DFT results

Q: What does PBE give for beta-Sn3N4 in P63/m (+1.5% uniaxial strain along [11-20])?
A: The volume is 17.2 Å³ per atom.

Q: What does PBE give for Pt6SnGeSi in P-6?
A: The volume is 16.2 Å³ per atom.

Task: estimate the PBEsol result for Zr2CN in R-3m (+1% biaxial strain in the (0001) plane).
Answer: volume 12.5 Å³ per atom

Task: estimate the PBEsol result for LuGaO3 in #194.
Answer: volume 12.1 Å³ per atom

Q: What does EAM (force field) give for Cu2NiAg in #160?
A: The volume is 13.3 Å³ per atom.

Task: estimate the PBE result for ordered Sn0.125Si0.875C in #156 (+0.8% equibiaxial strain in (0001)).
Answer: volume 11.3 Å³ per atom

Task: estimate the PBE+D3(BJ) result for Al3B5P8 in #6.
Answer: volume 14.6 Å³ per atom

Q: What does GFN1-xTB (tight binding) give for luzonite Al0.25Ga0.75As in #215?
A: The volume is 23.4 Å³ per atom.

Q: What does PBEsol give for Ta3Si in P42/n (-0.8% uniaxial strain along [001])?
A: The volume is 16.5 Å³ per atom.

Task: estimate the MACE-MPA-0 (machine-learned potential) result for Ga3AlO6 in R3.
Answer: volume 9.6 Å³ per atom

Q: What does r²SCAN give for lithium iodide in #225 (remark: doubtful)?
A: The volume is 26.9 Å³ per atom.
Measurements on it find a volume of 27.00 Å³/atom (diffraction).

Task: estimate the PBEsol result for K3InCl6 in #225 (at 1.5 GPa).
Answer: volume 29.4 Å³ per atom
Measurements on K3InCl6 (P21/c) at ambient pressure find a volume of 27.65 Å³/atom (295 K, diffraction).

Task: estimate the r²SCAN result for VMoGe4 in Pmc21.
Answer: volume 15.4 Å³ per atom

Q: What does PBE give for AlCu in #166?
A: The volume is 13.9 Å³ per atom.
Experimentally, AlCu (C2/m) has a volume of 14.03 Å³/atom (diffraction).

Task: estimate the PBE result for strontium magnesium tetrafluoride in #123.
Answer: volume 13.5 Å³ per atom
As measured, SrMgF4 (P21) has a volume of 13.20 Å³/atom (150 K, diffraction).

Task: estimate the PET-OMat-S (machine-learned potential) result for Pb2TiVO6 in #123.
Answer: volume 12.4 Å³ per atom

Q: What does GFN1-xTB (tight binding) give for In5Ga3N8 in P-4 (+0.5% biaxial strain in the (001) plane)?
A: The volume is 15.5 Å³ per atom.

Task: estimate the LDA result for Zr3Si3P8 in P-6.
Answer: volume 18.4 Å³ per atom

Task: estimate the AM05 result for WGeO4 in #65.
Answer: volume 10.5 Å³ per atom

Q: What does PET-OMAD-S (machine-learned potential) give for α′-Ag3In in Pm-3m (+0.8% biaxial strain in the (111) plane)?
A: The volume is 17.9 Å³ per atom.
In the lab, unstrained Ag3In (Pm-3m) shows a volume of 17.79 Å³/atom (diffraction).

Q: What does optB88-vdW give for ScZn2S3F in P-6m2?
A: The volume is 16.0 Å³ per atom.

Task: estimate the PET-OMat-S (machine-learned potential) result for ordered ZnS0.5Te0.5 in #115.
Answer: volume 24.7 Å³ per atom

Task: estimate the rev-vdW-DF2 result for Nb2WMoSe8 in #25 (-0.5% equibiaxial strain in (010)).
Answer: volume 21.0 Å³ per atom

Task: estimate the PW91 result for SiGe in Pmma (+2.4% biaxial strain in the (100) plane).
Answer: volume 23.0 Å³ per atom

Q: What does PET-OMAD-S (machine-learned potential) give for Hf2Si2PCl in #99?
A: The volume is 16.5 Å³ per atom.

Q: What does PET-OMat-S (machine-learned potential) give for ZrVTe8 in P422 (+1% uniaxial strain along [110])?
A: The volume is 31.1 Å³ per atom.

Task: estimate the PET-OMat-S (machine-learned potential) result for Na3Hg in #225 (at 3 GPa).
Answer: volume 24.6 Å³ per atom

Task: estimate the PBEsol result for zinc-blende GaP in F-43m.
Answer: volume 20.1 Å³ per atom
Measurements on it find a volume of 20.24 Å³/atom (diffraction).

Q: What does PBE give for HfTaNb4N6 in #156?
A: The volume is 10.9 Å³ per atom.

Task: estimate the PBEsol result for LiC in #142.
Answer: volume 11.5 Å³ per atom
In experiments on LiC (Immm), the volume is 11.99 Å³/atom (diffraction).

Task: estimate the BLYP result for W3CrO12 in #8 (at 5 GPa).
Answer: volume 13.9 Å³ per atom

Task: estimate the rigid-ion Morse (force field) result for Sr2MgGe2O7 in #113 (uniaxial strain ε = +1% along [001]).
Answer: volume 15.8 Å³ per atom